Simulation summary

According to r²SCAN, InAuMg in F-43m has a lowest optical-branch frequency at the BZ center (negative for an imaginary mode) of 127.4 cm-1, a λ of 0.339 and an electron mean free path λ (300 K) of 17.29 nm.
According to r²SCAN, SC16 GaAs in Pa-3 (ε_[001] = +2%, uniaxial) has an average volume per atom of 21 Å3/atom. When unstrained GaAs (F-43m) is measured, the volume is 22.59 Å³/atom (diffraction).
According to PBEsol, CdSnPb2Se4 in Pm (in the Pb2SnZnSe4 lattice) (remark: without LO-TO splitting) has a top zone-centre optical mode of 191 cm-1.
At the SevenNet-0 (machine-learned potential) level, Rh3BaB2 in P6/mmm shows a lowest optical-branch frequency at the BZ center (negative for an imaginary mode) of 67.62 cm-1.
According to HSE06, Ti6C in P-31m (in the Ti6N lattice) (remark: without LO-TO splitting) has a top zone-centre optical mode of 631 cm-1.
According to PBEsol, CaOBr in C2/m has a static dielectric constant κ of 6.
According to QSGW, Mg2SrTeO6 in R-3 has a computed Eg^dir of 7.362 eV.
At the HISS+SOC level, Na3Li3TePo2 in Imm2 shows a computed Eg^dir of 2.124 eV.